DFT results

| Compound | Space group | lab value | Method | Cell volume per atom [A^3/atom] |
|---|---|---|---|---|
| NaBaCoF6 | P21/c | - | r2SCAN+U | 14.8 |
| C$_{5}$H$_{9}$N$_{2}$O$_{8}$Yb | #20 | volume = 10.16 Å³/atom (296 K, diffraction) | r2SCAN+rVV10 | 9.9 |
| lanthanum magnesium palladium silicide (La$_{2}$MgPd$_{3}$Si$_{4}$) | #115 | - | r2SCAN meta-GGA | 19.0 |
| intermetallic Y$_{2}$RuGa | #123 | - | r2SCAN meta-GGA | 21.3 |
| intermetallic LiZrPt | #63 | - | r2SCAN meta-GGA | 17.3 |
| Sc3AgGa5 | P-62m | - | r2SCAN meta-GGA | 17.8 |
| intermetallic LaSc$_{5}$In$_{3}$ | #189 | - | r2SCAN meta-GGA | 24.5 |
| sodium protactinium plutonium sulfide (Na$_{2}$PaPuS$_{4}$) | #10 | - | r2SCAN meta-GGA | 23.5 |
| intermetallic VRhPd$_{2}$ | #59 | - | r2SCAN meta-GGA | 14.1 |
| samarium platinum fluoride (SmPtF$_{7}$) | #14 | - | r2SCAN meta-GGA | 14.6 |
| Co5Ir | Pmmn | - | r2SCAN meta-GGA | 11.6 |
| C14H10N2O4PtS4 | P-1 | volume = 11.67 Å³/atom (173 K, diffraction) | r2SCAN+rVV10 | 11.2 |
| barium iron neptunium oxide (BaFeNpO$_{5}$) | #15 | - | r2SCAN+U | 16.1 |
| magnesium ruthenium silicide (MgRuSi) | #107 | - | r2SCAN meta-GGA | 14.6 |
| intermetallic TaNiIrZn | #119 | - | r2SCAN meta-GGA | 13.9 |
| strontium palladium germanide (SrPdGe) | #109 | - | r2SCAN meta-GGA | 24.1 |
| manganese platinum arsenide (Mn$_{2}$Pt$_{9}$As) | #123 | - | r2SCAN meta-GGA | 15.2 |
| intermetallic La$_{5}$Co$_{2}$In | #71 | - | r2SCAN meta-GGA | 28.3 |
| intermetallic HfTaMo$_{14}$ | #65 | - | r2SCAN meta-GGA | 16.0 |
| hcp Au | - | volume = 17.77 Å³/atom (diffraction) | r2SCAN meta-GGA | 17.6 |
| intermetallic ScPd$_{2}$Sn$_{2}$ | #59 | - | r2SCAN meta-GGA | 20.3 |
| thallium cerium sulfide (TlCe$_{2}$S$_{6}$) | #71 | - | r2SCAN+rVV10 | 25.1 |
| intermetallic Mg$_{2}$Hg | #62 | volume = 21.05 Å³/atom (diffraction) | r2SCAN meta-GGA | 20.9 |
| yttrium manganese gallium germanide (Y$_{3}$MnGa$_{3}$Ge$_{2}$) | #189 | - | r2SCAN meta-GGA | 19.8 |